{"compound": "Ba2TaRuO6", "space_group": "P4/mmm", "system": "-1% uniaxial strain parallel to [100]", "method": "PBEsol", "cell volume per atom [Å^3/atom]": 13}
{"compound": "wurtzite ZnS", "space_group": "P6_3mc", "system": "+1.5% uniaxial strain parallel to [0001]", "method": "PBEsol", "energy relative to the unstrained structure [meV atom⁻¹]": 1.540, "uniaxial stress (+ tensile, − compressive) [GPa]": 1.909}
{"compound": "TiO2-II", "space_group": "Pbcn", "system": "+2.4% biaxial strain parallel to (010)", "method": "RPBE", "computed energy gap [eV]": 2.3, "lab value": "TiO2 (Pbcn): band gap 3.18 eV (powder, nanostructure, valence-loss EELS and UV-VIS diffuse reflectance)"}
{"compound": "PbHg2ZnTe4", "space_group": "Pmm2", "method": "PBEsol", "remark": "doubtful: the gap is so narrow that the bands may be crossed or inverted", "computed energy gap [eV]": 0.1}
{"compound": "PtS2", "space_group": "P-3m1", "method": "optB88-vdW", "c33 [GPa]": 32.05, "c44 [GPa]": 29.91}
{"compound": "Sr2FeO3F", "space_group": "P4/nmm", "system": "ferromagnetic (001) planes stacked antiferromagnetically", "method": "r2SCAN", "remark": "doubtful: it includes the strain energy of another functional's geometry", "E − E_FM (reference started ferromagnetic) [meV per Fe atom]": -3.15}
{"compound": "CdZnSi4O10", "space_group": "Amm2", "method": "PBEsol", "remark": "doubtful", "directionally averaged hole effective mass (harmonic mean) [m_e]": 4.976}
{"compound": "NaReO4", "space_group": "I4_1/amd", "method": "r2SCAN+rVV10", "directionally averaged hole effective mass (harmonic mean) [m_e]": 2.425}
{"compound": "C15 YPt2", "method": "r2SCAN", "cell volume per atom [Å^3/atom]": 19, "lab value": "volume 18.22 Å³/atom (diffraction)"}
{"compound": "rock salt NaH", "system": "+0.5% biaxial strain parallel to (001)", "method": "PBEsol", "cell volume per atom [Å^3/atom]": 14, "lab value": "unstrained NaH (Fm-3m): volume 14.53 Å³/atom (diffraction)"}
{"compound": "RbFeZr2O6", "space_group": "Amm2", "method": "PBEsol", "remark": "not the ground state", "mass density [g/cm³]": 4.941, "average nearest-neighbour interatomic distance [Å]": 2.072, "a [Å]": 8.157, "unit cell dimension b [Å]": 5.708, "c lattice constant [Å]": 6.060, "⟨d_NN⟩ (Rb site, 7-fold coordination) [Å]": 2.941}
{"compound": "MgSn5O6", "system": "sheet", "method": "HSE06@PBE", "remark": "doubtful", "CBM depth below vacuum [eV]": 2.1}
{"compound": "CaAlMn2Bi4", "space_group": "Pmm2", "system": "at the lattice parameters of CaMgMn2Bi4", "method": "LDA", "magnetic moment per atom [μ_B/atom]": 0.0}
{"compound": "ordered Hf0.875Zr0.125C", "space_group": "C2/m", "system": "at p = 10 GPa", "method": "r2SCAN", "electronic density of states near the Fermi level (within about 0.4 eV) [states/eV per atom]": 0.119}
{"compound": "ordered Si0.625Ge0.375", "space_group": "P-43m", "system": "+2.4% biaxial strain parallel to (111), zero out-of-plane strain", "method": "MACE-MPA-0 (machine-learned potential)", "energy relative to the unstrained structure [meV atom⁻¹]": 13.64, "half-trace of the in-plane stress tensor (compression negative) [GPa]": 4.011}
{"compound": "ordered Hf0.25Ti0.75O2", "space_group": "Pm", "system": "-2% biaxial strain parallel to (001)", "method": "GFN1-xTB (tight binding)", "remark": "doubtful: it relaxed to a cell whose proportions differ from the given one's by over 8%", "cell volume per atom [Å^3/atom]": 16}
{"compound": "Hf2TiSiO8", "space_group": "Cmm2", "system": "+2% biaxial strain parallel to (100), zero out-of-plane strain", "method": "AM05", "computed energy gap [eV]": 2.1}
{"compound": "ordered SnSe0.5Te0.5", "space_group": "R-3m", "method": "PET-MAD-S 1.6 (machine-learned potential)", "E_form [eV/atom]": -0.3}
{"compound": "MnOTe", "space_group": "Imm2", "system": "+1% biaxial strain parallel to (001)", "method": "PBEsol", "magnetic moment per atom [μ_B/atom]": 0.0}
{"compound": "NbCo", "space_group": "Pm-3m", "method": "SCAN", "magnetic moment per atom [μ_B/atom]": 0.9}
{"compound": "TiTa8AlC6", "space_group": "P-6m2", "system": "+2.4% biaxial strain parallel to (0001)", "method": "PBEsol", "magnetic moment per atom [μ_B/atom]": 0.0}
{"compound": "ordered HgS0.5Se0.5", "space_group": "R-3m", "system": "at the lattice parameters of Pb2SSe", "method": "PBE", "c44 [GPa]": -1.81}
{"compound": "ScTaO4", "space_group": "C2/c", "method": "PBE", "computed minimum direct energy gap [eV]": 3.865}
{"compound": "wurtzite AlN", "space_group": "P63mc", "method": "PBE", "cell volume per atom [Å^3/atom]": 11, "lab value": "volume 10.43 Å³/atom (diffraction)"}